Simulation summary

With LDA, we obtain for a phosphorus dopant on an oxygen site (site 2 of 4) in Ga2GeO5 in No. 58 (substitution level 1/20) (remark: doubtful: it includes the strain energy of another functional's geometry) a ΔE_sub of 6.13 eV. Calculations on an aluminum dopant on a nickel site (site 1 of 2) in α-nickel(II) molybdate in No. 12 (substitution level 1/4) with PBEsol yield a total spin moment per cell of 5 μB and a maximum local spin moment of 1.425 μB. With HSE06, we obtain for La2InGe(010) in No. 38 (9.2 Å thick film) a computed electronic band gap of 0.00 eV. Experimentally, ZrTiO4 (alloy, Pbcn) has a band gap of 3.65 eV (diffuse reflectance at room temperature). With HSE06, we obtain for ZrTiO4 in Pmn21 a computed electronic band gap of 4.25 eV. Calculations on Co3Ni(11-20) in No. 166 (6.1 Å thick film) with r2SCAN+rVV10 yield an electronic density of states near the Fermi level (within about 0.2 eV) of 0.820 states/eV per atom, a spin polarization ratio near the Fermi energy of -71.06 % and a maximum local spin moment of 2.098 μB. With r2SCAN, we obtain for the (001) surface of Rb2VSe5 in C2 (14.8 Å film) (remark: not the ground state) a surface energy γ of 0.23 J m-2. Calculations on Ti6Ta2Mo(11-20) in No. 147 (15.7 Å thick film) with HSE06 (remark: doubtful: it includes the strain energy of another functional's geometry) yield a surface energy γ of 2.38 J m-2. Calculations on a neutral germanium antisite on the silicon site (site 6 of 6) in GeSi5 in No. 146 (simulation box of 48 atoms) with PBEsol yield an average outward movement of the atoms coordinating the defect site of 0.036 Å and a maximum atomic displacement in the host lattice of 0.037 Å. Calculations on the (11-20) surface of Co5Pd3 in R3m (6.5 Å film) with r2SCAN+rVV10 (remark: doubtful: it includes the strain energy of another functional's geometry) yield a surface energy γ of 2.19 J m-2. With BEEF-vdW, we obtain for a neutral germanium antisite on the niobium site in ScGeNbO6 in No. 102 (36-atom supercell, referenced to the pure elements) (remark: doubtful: it includes the strain energy of another functional's geometry) a formation energy of 5.52 eV. Calculations on Sr2NiO4 in I4/mmm with HSE06 yield a magnetization M of 0.02 μ_B/atom. Calculations on BaIrRhP2(100) in No. 119 (3.9 Å thick film) with BLYP (remark: doubtful: the cells may differ in a second way, such as a distortion that only some of them made, so their differences needn't come from the stated change) yield a workfunction of 4.07 eV. With r2SCAN, we obtain for a copper dopant on a nickel site in MnNiN2 in No. 122 (substitution level 1/8) an electronic density of states near the Fermi level (within about 0.4 eV) of 0.677 states/eV per atom. Calculations on MnP-type iron monoarsenide(001) in No. 62 (8.9 Å thick film) with HSEsol (remark: not the ground state; doubtful: it includes the strain energy of another functional's geometry) yield a surface energy γ of 0.79 J m-2. With PBEsol, we obtain for SrCuGe(001) in No. 198 (12.9 Å thick film) a mean distance to the closest neighbouring atom of 2.584 Å, a film thickness measured between the outermost atomic centers of 11.43 Å and a minimum nearest-neighbour distance of 2.275 Å. With revTPSS, we obtain for a silver dopant on a beryllium site in α-beryllia (substitution level 1/18) a total spin moment per cell of 1 μB and a maximum local spin moment of 0.360 μB.